Computed values

Compound & Symmetry & System & observed & Method & Average volume per atom [Å3/atom] \\
\hline
cubic TiPdNiSi & F-43m, #216 & - & - & OFR2 & 13.2 \\
anatase TiO2 & I41/amd & +0.8% uniaxial strain along [001] & unstrained TiO2 (I41/amd): volume = 11.37 Å³/atom (298 K, diffraction) & HSE & 11.4 \\
orthorhombic AgGaSTe & I212121, #24 & - & - & vdW-DF3-opt2 & 25.7 \\
tetragonal Ti3AuZn2 & P4mm, #99 & - & - & HSE03 & 16.0 \\
MgB2GeO6 & R-3 & - & - & r²SCAN & 8.7 \\
rhombohedral NaFeO3 & R-3, #148 & - & - & HSE & 11.0 \\
orthorhombic Al4Sb3Se & Pmm2, #25 & - & - & r2SCAN+SOC & 22.6 \\
triclinic Ge3C5 & P1, #1 & - & - & HISS+SOC & 11.4 \\
trigonal GaAl2N3 & P3m1, #156 & at 4.5 GPa & - & PET-OMAD-S (machine-learned potential) & 10.5 \\
orthorhombic Li5AgCu4 & Cmmm, #65 & - & - & PET-MAD-S 1.6 (machine-learned potential) & 13.7 \\
monoclinic In2Ga2AsSbP2 & Pm, #6 & - & - & r2SCAN+SOC & 25.6 \\
Sc4AuCu3 & P4/mmm & - & - & GGA-PBEsol & 17.2 \\
hexagonal PtPd & P63/mmc, #194 & - & - & PET-MAD-S 1.6 (machine-learned potential) & 15.2 \\
MgTiIrGa & F-43m & - & - & r²SCAN & 14.9 \\
cubic Pd2InAl & Fm-3m, #225 & - & - & r²SCAN & 15.9 \\
hexagonal NbIrCo & P63/mmc, #194 & at 12 GPa & - & HSE & 13.1 \\
monoclinic Ta2V4CN2 & C2, #5 & - & - & r²SCAN & 11.5 \\
Sc3Au & Pm-3n & - & - & GGA-PBEsol & 20.2 \\
trigonal Ge2SSe2Te & P3m1, #156 & - & - & DFT-LDA & 21.4 \\
tetragonal Hf2Ga & I4/mcm, #140 & - & volume = 19.74 Å³/atom (diffraction) & r2SCAN+rVV10+SOC & 19.3 \\
tetragonal Sc2RuCd2 & I4/mmm, #139 & - & - & PET-OMat-S (machine-learned potential) & 20.2 \\
tetragonal Sc3PdO & I4/mcm, #140 & - & - & GGA-PBEsol & 15.9 \\
SnTaNbO6 & Cm & - & - & OFR2 & 14.4 \\
Nb3Co2Ga3 & P-62m & - & - & HSE & 15.2 \\